DFT results

At the HSE06 level, Na2MgNb4O8 (P2/m) shows a calculated bandgap of 2.18 eV.
At the HSE06 level, Cd14GeSe16 (Cm) shows a calculated bandgap of 1.24 eV.
According to r2SCANh, NiTi(BO3)2 (R-3) has a calculated bandgap of 3.65 eV.
According to HSE06, Ba3SrC6 (P-1) has a calculated bandgap of 0.99 eV.
At the HSE06 level, Mg2MnN2 (P-3m1) shows a calculated bandgap of 1.71 eV.
At the HSE06 level, Ag5Hf2F13 (C2/m) shows a calculated bandgap of 3.80 eV.
According to r2SCAN0, MnAl7Nb8O31F (Pm) has a calculated bandgap of 3.62 eV.
At the r2SCAN level, BaPdSnSe4 (I4/mcm) shows a calculated bandgap of 0.00 eV.
According to HSE06, Rb2Zn6O7 (Pnnm) has a calculated bandgap of 2.62 eV.
At the HSE06 level, Cu3PSe4 (I-42m) shows a calculated bandgap of 0.95 eV. As measured, Cu3PSe4 (Pmn21) has a band gap of 1.35 eV (optical band gap).
According to HSE06, Sm2Ti2O7 (Fd-3m) (remark: 4f levels left out) has a calculated bandgap of 4.53 eV. Measurements on it find a band gap of 3.5 eV.
At the HSE06 level, SnO2 (P21/c) shows a calculated bandgap of 3.18 eV. In the lab, SnO2 (P42/mnm) shows a band gap of 3.6 eV (300 K, optical).